Formula; Space group; Case; Theory; Result; experimental value
delafossite copper(I) gallium oxide; -; -; HSE06 hybrid DFT; largest principal value of the lattice thermal conductivity tensor at 300 K (HSE06, phonon BTE) 44.75 W/m-K; -
cubic YGG (Y3Ga5O12); Ia-3d, no. 230; gap: G0W0; the Bethe-Salpeter equation (on r2SCAN's bands); "lowest singlet exciton binding energy from the Bethe–Salpeter equation 0.308 eV; energy offset ΔE of the lowest optically bright exciton from the lowest singlet state 14 meV; energy of the first non-dark singlet exciton relative to the lowest singlet 14 meV; total oscillator strength per unit volume of the lowest-energy bright exciton 1.30 per nm³; first bright exciton's oscillator strength in its most strongly absorbed polarisation 1.3 per nm³; exciton singlet–triplet splitting 27.5 meV"; -
V2P; Pnma; -; r2SCAN meta-GGA; "line resistivity at 8 nm linewidth and 300 K (square cross-section, r2SCAN with any spin-orbit coupling correction) 50.8 μΩ·cm; Drude relaxation time at 300 K (r2SCAN, with any spin-orbit correction) 7.7 fs; electrical resistivity due to phonon scattering at 77 K in the Ziman approximation, using r2SCAN with any correction for spin-orbit interaction 4.94 μΩ·cm; plasma frequency (r2SCAN, with any SOC correction) 3.67 eV; temperature coefficient of the phonon-limited resistivity at 300 K (r2SCAN, with any spin-orbit correction) 0.392 % per K; ratio of worst-direction to best-direction resistivity in r2SCAN, after any SOC correction 1.36"; -
orthorhombic Ba2 O5 Te1; Pnma, no. 62; (001) slab; r2SCAN+rVV10; E_vac − E_VBM 4.18 eV; -
monoclinic dialuminum tritelluride (Al2Te3); Cc, no. 9; -; r2SCAN+rVV10; formation energy -0.53 eV per atom; Al2Te3 (phase not stated): formation enthalpy -78 kcal/mol, or -0.676 eV/atom (298 K, combustion microbomb calorimetry)
orthorhombic Li1 N3 Si2; Cmc21, no. 36; -; an optimally tuned hybrid; calculated bandgap energy 7.43 eV; optical gap 6.4 eV (the energy of exciton creation, at an unstated temperature, by diffuse reflectance)
orthorhombic B6 Mn5; Cmmm, no. 65; -; r2SCAN meta-GGA; "rigidity modulus 190 GPa; elastic modulus (E) 453 GPa"; -
A15 trivanadium silicide; Pm-3n, no. 223; -; DFT (PBEsol); formation energy -0.51 eV per atom; formation enthalpy -37 kcal/mol (A15, 298 K)
orthorhombic Mg3 Se2 Te1; Cmc21, no. 36; -; HSE06 hybrid DFT; calculated bandgap energy 3.44 eV; -
Hg2Ge2AsP3; C2; -; Boltzmann equation in r2SCAN+rVV10; "coherence fraction κC/(κP + κC) at 300 K from r2SCAN BTE calculations 2.75 %; r2SCAN Boltzmann-transport lattice thermal conductivity anisotropy (highest/lowest direction) at 300 K 1.12; smallest principal value of the lattice thermal conductivity tensor at 300 K from the Boltzmann transport equation with r²SCAN 1.83 W/m-K; mean relative phonon linewidth at 300 K (BTE, r2SCAN) 1.48 %; mean phonon thermal conductivity κph at 300 K calculated using r2SCAN with van der Waals corrections 1.97 W/m-K"; -
tetragonal lanthanum copper oxytelluride (LaCuOTe); P4/nmm, no. 129; (103) slab; r2SCAN meta-GGA; γ_surf 0.65 J/m2; -
rhombohedral Ag2 O11 Ta4; R-3c, no. 167; -; r2SCANh; "calculated minimum direct band gap 3.89 eV; calculated band gap with SOC 3.79 eV; ρ_calc 9.05 g/cm³; formation energy with respect to competing phases -15 meV per atom"; band gap 3.9 eV (powder)
monoclinic Ca1 Cr1 Nb1 O6 Sr1; Pc, no. 7; -; r2SCAN+U; energy released on reaction with ice 0.04 eV per molecule; -
tetragonal Be2 Na1 Pt3; P4/mmm, no. 123; spin-orbit: if heavy; the Boltzmann equation for a metal (on r2SCAN's electron-phonon coupling, with PBEsol's spin-orbit correction); "intrinsic (phonon-limited) resistivity ρe-ph at T = 300 K (r²SCAN plus SOC correction, if any) 6.22 μΩ·cm; smallest principal value of the phonon-limited resistivity tensor at 300 K 4.83 μΩ·cm; resistivity anisotropy ρ_max/ρ_min 3.03; r2SCAN electron mean free path at 300 K, including any spin-orbit correction 19.8 nm; Drude relaxation time at 300 K (r2SCAN, with any spin-orbit correction) 19.6 fs; line resistivity at 8 nm linewidth and 300 K (square cross-section, r2SCAN with any spin-orbit coupling correction) 14.9 μΩ·cm"; -
WC-type zirconium monotelluride; -; -; r2SCAN+rVV10; "daylight transmittance at a film thickness of 200 nm 0.00 %; plasmonic figure of merit −ε′/ε″ at 555 nm 0.00; optical reflectivity at a wavelength of 555 nm 42 %; polarization contrast in reflectance at 555 nm 3 points"; -
Lu2Te3; Fddd; (001) surface; r2SCAN meta-GGA; γ_surf 0.40 J/m2; -